BaGaF5 (P212121): calculated and measured properties

Volume: calculated: DFT-r2SCAN 13.93 Å³/atom; r²SCAN+rVV10 13.55 Å³/atom | measured: 14.02 Å³/atom (diffraction)